crystal & symmetry & case & functional & remark & result & lab value \\
\hline
orthorhombic Sb$_5$B$_2$P$_5$As$_2$ & Imm2 & on the lattice of In5B2P5As2 & r2SCAN & - & electronic DOS in a window of about ±0.4 eV centered on the Fermi energy 0.389 states/eV per atom & - \\
orthorhombic Cd$_4$MgPbSe$_4$Te$_2$ & Pmm2 & at 3 GPa & DD-r²SCANH & - & computed band gap 2.0 eV & - \\
cubic perovskite SrTaO3 & Pm-3m & +4.5% biaxial strain in the (110) plane, other dimensions held & HSE06 & - & electronic DOS in a window of about ±0.2 eV centered on the Fermi energy 0.212 states/eV per atom; E$_{strain}$ 67.67 meV per atom; mean in-plane stress (negative in compression) 16.61 GPa & - \\
monoclinic C$_3$H$_9$ClSi & P2$_1$/m & at 2 GPa & HSE06+D3 & doubtful & harmonic average of the effective mass of holes over crystal directions 1.607 m0 & - \\
tetragonal PbHg$_4$S$_5$ & I4/mmm & at 1 GPa & r2SCAN & - & relative volume variation -1.428 % & - \\
trigonal TaSn$_3$SSe$_7$ & P3m1 & +1% biaxial strain in the (0001) plane, other dimensions held & SCAN & - & computed band gap 0.0 eV & - \\
trigonal Ga$_5$AlN$_2$Sb$_4$ & P3m1 & on the lattice of Ga5AlN2As4 & TASK & - & electronic DOS in a window of about ±0.4 eV centered on the Fermi energy 0.113 states/eV per atom & - \\
C22H12S4 & P-1 & - & rVV10 & doubtful: the cell isn't fully relaxed & average volume per atom 11 Å3/atom & volume 10.92 Å³/atom (93 K, diffraction) \\
tetragonal CrAu$_4$Mg$_3$ & I4/mmm & - & PBEsol & not the ground state & theoretical density 11.23 g/cm^3; mean distance to the closest neighbouring atom 2.787 angstrom; a 4.518 angstrom; unit-cell parameter c 13.22 angstrom; average distance from the Cr site to its 8 nearest neighbors 2.784 angstrom & - \\
orthorhombic Zn$_2$SnGeN$_4$ & Pmn2$_1$ & +0.75% biaxial strain in the (010) plane & HSE06 & - & first-shell Zn bond distance (max.) 2.073 angstrom; strain perpendicular to the (010) plane -0.530 % & - \\
rhombohedral Pb$_7$Se$_3$Te$_4$ & R$\bar{3}$m & +1.6% uniaxial strain along [0001] & vdW-DF2 & - & average electron effective mass 0.14 m0 & - \\
hexagonal CaZnGe & P6$_3$/mmc & - & r2SCAN & - & second-order elastic constant C$_{33}$ 67.65 GPa; second-order elastic constant C$_{44}$ 38.38 GPa; VRH Poisson's ratio 0.182; v$_L$ (polycrystal) 5.070 km s⁻¹; transverse elastic wave velocity in the polycrystal 3.160 km s⁻¹; Debye temperature Θ$_D$ from the average sound velocity 372.2 K & - \\
tetragonal silicon disulfide & - & +1.2% shear strain between [110] and [001] & r²SCAN+D3(BJ)-ATM & - & E$_{strain}$ 0.393 meV per atom; shear stress component 0.482 GPa & - \\
KRuAlH6 & P312 & - & PBEsol & - & average volume per atom 11 Å3/atom & - \\
tetragonal TaNbPd & P4/nmm & - & HSE06 & - & computed band gap 0.0 eV & - \\
I-copper tungsten sulfide & - & - & r²SCAN+rVV10 & - & second-order elastic constant C$_{33}$ 28.84 GPa; second-order elastic constant C$_{44}$ 12.97 GPa; VRH Poisson's ratio 0.226 & - \\